- V2O3 in Ibca: r²SCAN theoretical band gap 0.00 eV [measured: V2O3 (C2/c): band gap = 0.6 eV (at an unstated temperature)]